DFT results

Crystal, Space group, Case, Functional, Remark, Result, expt.
orthorhombic SnSi5, Imm2, -, GLLB-SC, -, direction-averaged hole mass m_h (harmonic mean) 0.211 m_0, -
tetragonal ordered InP0.5Sb0.5, P-4m2, -, GGA-PBEsol, -, unit-cell parameter a 4.377 angstrom; lattice parameter c 6.213 angstrom, -
orthorhombic TiMoCo(010) slab, Ima2, 11.7 Å thick film, RPBE, -, calculated bandgap 0.00 eV, -
orthorhombic HfZr2GeO8, Pmmm, -, GGA-PBEsol, -, formation energy from the elements -3.03 eV/atom, -
L10 MnGa, P4/mmm, -, GGA-PBE, -, DOS near E_F (about ±0.2 eV) 0.470 states/eV per atom; average electron speed at the Fermi level 5.193 10⁵ m/s; spin polarization near E_F -28.13 %; largest on-site spin moment 2.473 μB, -
MgCd3O4, Amm2, "(010) surface, 4.3 Å film", r²SCAN+D3(BJ), doubtful: it includes the strain energy of another functional's geometry, E_surf 2.43 J/m2, -
monoclinic HfMoN2O2(110) slab, C2/m, 11.2 Å thick film, LAK, doubtful: it includes the strain energy of another functional's geometry, E_surf 0.54 J/m2, -
ilmenite-type MgSnO3, R-3, -, GGA-PBEsol, doubtful: it includes the strain energy of another functional's geometry, formation energy from the elements -2.20 eV/atom, -
orthorhombic SnSi5Ge6, Pmm2, "neutral silicon vacancy (V(Si)) (site 3 of 3), calculated in a cell of 24 atoms", GGA-PBE, doubtful, total spin magnetic moment of the cell 0.237 μB; largest on-site spin moment 0.025 μB, -
trigonal Co3Ni4Cu, P3m1, "palladium-for-nickel substitution (Pd(Ni)) (site 4 of 4), dopant: Pd, 6.25%", GGA-PBEsol, -, unit-cell parameter a 2.470 angstrom; lattice parameter c 16.15 angstrom; average bond length at the dopant site (12 nearest neighbors) 2.497 angstrom; ΔV/V (per-atom volumes) 1.537 %, -
trigonal ordered Sn0.25Ge0.75, P3m1, "aluminum-for-germanium substitution (Al(Ge)) (site 3 of 9), site fraction 1/27", PET-OMat-S (machine-learned potential), -, energy of substitution 0.13 eV, -
Pb2SnS2Se, P3m1, -, HSEsol, -, calculated E_g (direct) 0.520 eV, -
In2GaB3N6, P-6, -, DFT-LDA, doubtful: it includes the strain energy of another functional's geometry, formation energy from the elements -0.42 eV/atom, -
TaRu3, Pm-3m, "(111) surface, 8.9 Å film", r2SCAN meta-GGA, -, mean nearest-neighbor separation 2.627 angstrom; distance between the top and bottom atomic planes of the slab 6.604 angstrom; minimum interatomic distance 2.591 angstrom, -
trigonal ordered CdS0.75Se0.25(11-20) slab, P3m1, 4.2 Å thick film, GGA-PBE, -, ionisation energy 6.09 eV, -
Ti3SeS2, Cm, -, PET-MAD-S 1.6 (machine-learned potential), -, V/N 15.7 Å³/atom, -
trigonal HfZrTiN3, P3m1, "neutral titanium vacancy (V(Ti)), calculated in a cell of 24 atoms", GGA-PBE, -, DOS near E_F (about ±0.4 eV) 0.294 states/eV per atom, -
monoclinic CoNiGeSi(001) slab, P2_1/m, 5.8 Å thick film, GGA-PBEsol, -, mean nearest-neighbor separation 2.284 angstrom; distance between the top and bottom atomic planes of the slab 4.621 angstrom; minimum interatomic distance 2.263 angstrom, -
trigonal WSeTe, P-3m1, "sheet, 4-layer slab", PET-MAD-S 1.6+D3(BJ) (machine-learned potential), -, cleavage energy E_cl 0.44 J/m2, -
rhombohedral Ga6P5As, R3, "lead-for-gallium substitution (Pb(Ga)) (site 3 of 4), site fraction 1/12", GGA-PBEsol, -, calculated widest gap in the density of states around E_F 0.511 eV; calculated gap between the highest occupied and lowest unoccupied levels 0.000 eV, -
Ge3Si5, Cm, "neutral Ge vacancy (site 1 of 3), 32-atom cell", GGA-PBEsol, -, mean radial shift ⟨Δr⟩ of the defect's first neighbours (negative if inward) -0.633 angstrom; maximum host-atom displacement Δr_max 2.288 angstrom, -
orthorhombic Fe2PtPd(110) slab, Pmmm, 4.3 Å thick film, GGA-PBE, -, total magnetic moment per atom 1.74 μ_B/atom, -
orthorhombic ordered Ge0.5Si0.5O2(100) slab, Cmmm, 6.1 Å thick film, GGA-PBE, -, EA 5.07 eV, -
tetragonal ordered Sn0.5Ge0.5S2, I4_1/a, "sheet, 2-layer slab", rev-vdW-DF2, -, conduction-band effective mass 0.25 m_0, -
A15 Zr3Sn, -, "neutral zirconium on the tin site (Zr(Sn)), supercell size: 32 atoms, chemical potential limit: Zr-rich", MACE-MPA-0 (machine-learned potential), -, formation energy E_f 0.36 eV, -
trigonal ScGe2SbS5, P3m1, -, r2SCAN meta-GGA, doubtful: it includes the strain energy of another functional's geometry, formation energy from the elements -0.74 eV/atom, -
monoclinic NbMoSi3C5, Cm, -, r²SCAN+rVV10, -, DOS near E_F (about ±0.4 eV) 0.461 states/eV per atom; excess enthalpy over a mechanical mixture of Imm2 Nb2Si3C5 and Imm2 Mo2Si3C5 4.243 meV atom⁻¹, -
MnP-type WP(100) slab, Pnma, 5.7 Å thick film, vdW-DF-C09, doubtful: it includes the strain energy of another functional's geometry, E_surf 2.75 J/m2, -
orthorhombic NbWO4(100) slab, Cmmm, 7.0 Å thick film, r2SCAN meta-GGA, -, WF 5.21 eV, -
In, Im-3m, "(001) surface, 9.5 Å film", revPBE, -, calculated bandgap 0.00 eV, "bulk In (I4/mmm): band gap 0 eV (a metal, no gap)"
Mo2S3Se, P3m1, -, PBE+D3(BJ), -, unit-cell parameter a 3.179 angstrom; lattice parameter c 12.23 angstrom, -
monoclinic AsPTe3, C2/m, "sheet, 3-layer slab", optB86b-vdW, -, ionisation energy 4.62 eV, -